Simulation summary

When cubic Mg2Si is calculated with optB88-vdW, the volume is 22 Å^3/atom. Experimentally, Mg2Si (Fm-3m) has a volume of 21.34 Å³/atom (diffraction).
When HfGeO4 (Cmmm, no. 65) (+2% biaxial strain in the (001) plane) is calculated with DFT-LDA, the lowest q = 0 optical phonon frequency ν_opt (minus sign if imaginary) is 145.7 cm^-1, the one-third of the trace of the high-frequency dielectric tensor is 4.687 and the isotropically averaged refractive index n(λ → ∞) is 2.165.
When Sr2RuSnO6 (C2/m, no. 12) (+3% uniaxial strain along [001]) is calculated with GGA-PBE, the volume is 13 Å^3/atom.
We ran PET-OMat-S (machine-learned potential) on Ti2TaNi3Ge3 (Amm2) and found that its volume is 14 Å^3/atom.
We ran GGA-PBEsol on WMo2N3 (P63/mmc, no. 194) and found that its electronic density of states near the Fermi level (within about 0.4 eV) is 0.451 states/eV per atom.
When zinc-blende InBi is calculated with GGA-PBE, the unit-cell parameter a is 6.854 Å, the calculated density is 6.681 g cm⁻³, the mean distance to the closest neighbouring atom is 2.968 Å and the smallest separation between any bismuth atom and another atom is 2.968 Å.
When ordered Hg0.25Mg0.75S (Cm, no. 8) is calculated with GGA-PBE, the heat of formation is -1.1 eV atom⁻¹.
We ran DFT-LDA on TiCrC2 (P4/mmm, no. 123) (remark: doubtful) and found that its volume is 9 Å^3/atom.
We ran GGA-PBEsol on ordered Al0.2Ga0.8 (P4/nbm, no. 125) and found that its volume is 18 Å^3/atom.
We ran GGA-PBEsol on Zn2ScAl3O8 (R-3m, no. 166) (+1.6% biaxial strain in the (0001) plane, other dimensions held) and found that its mean distance to the closest neighbouring atom is 1.962 Å, its minimum first-shell distance around Sc is 2.079 Å and its longest Sc–X distance (X = first-shell neighbor) is 2.079 Å.
When Ni2Pd2Si3Ge (Pm, no. 6) is calculated with MS2 (remark: doubtful: it includes the strain energy of another functional's geometry), the heat of formation is -0.4 eV atom⁻¹.
When Fe2CoNi3B6 (Amm2, no. 38) (-0.75% biaxial strain in the (010) plane) is calculated with GGA-PBEsol, the longest Co–X distance (X = first-shell neighbor) is 2.129 Å and the out-of-plane strain ε⊥ for the (010) orientation is 0.959 %.
We ran GGA-PBEsol on TaWRu2 (Pmmm, no. 47) (at 15 GPa) and found that its volume is 14 Å^3/atom.
When CoPtAl2 (P2/m, no. 10) is calculated with GGA-PBEsol, the electronic density of states near the Fermi level (within about 0.4 eV) is 0.429 states/eV per atom.
When BaHfIr6Si4 (P6/mmm) is calculated with GGA-PBEsol, the volume is 16 Å^3/atom.
When Ga4AlP5 (Imm2) (-1.2% biaxial strain in the (001) plane) is calculated with PET-OMat-S (machine-learned potential), the volume is 21 Å^3/atom.